Computed values

| compound | space group | case | experiment | theory | remark | highest zone-center phonon frequency [cm⁻¹] |
|---|---|---|---|---|---|---|
| hexagonal lead(II) telluride (PbTe) | #194 | +2.4% biaxial strain in the (11-20) plane, other dimensions held | unstrained PbTe (Fm-3m): highest zone-centre phonon = 31.69 cm⁻¹ (300 K, zone-centre TO phonon) | rev-vdW-DF2 | without LO-TO splitting | 96 |
| monoclinic Cs5F4Cl | #12 | - | - | r2SCAN | without LO-TO splitting | 200 |
| tetragonal xenon dichloride (XeCl2) | #139 | - | - | SevenNet-0+D3(BJ) (machine-learned potential) | doubtful: it relaxed to a cell whose proportions differ from the given one's by over 8%; without LO-TO splitting | 532 |
| rhombohedral bismuth sodium titanate (NaBiTi2O6) | #146 | on the lattice of NaBiHf2O6 | - | SevenNet-0 (machine-learned potential) | without LO-TO splitting | 735 |
| LiNbOsGe | F-43m | - | - | MACE-MPA-0+D3(BJ) (machine-learned potential) | without LO-TO splitting | 459 |
| cubic Cu4RhNb | #216 | - | - | PBEsol | without LO-TO splitting | 396 |
| trigonal Zr2Hf2P | #164 | - | - | r2SCAN | without LO-TO splitting | 377 |
| tetragonal AuCoP | #129 | - | - | LDA | without LO-TO splitting | 402 |
| trigonal InSiTe3 | #162 | +1.6% biaxial strain in the (0001) plane | - | HSE06+D3 | without LO-TO splitting | 499 |
| hexagonal Ga3Pd2Ca | #191 | - | - | PBEsol | without LO-TO splitting | 263 |
| monoclinic titanium triselenide (TiSe3) | #11 | +2.4% shear strain between [010] and [100] | - | r2SCAN+D3(BJ) | without LO-TO splitting | 338 |
| monoclinic SnCa2F8 | #12 | - | - | r2SCAN | without LO-TO splitting | 626 |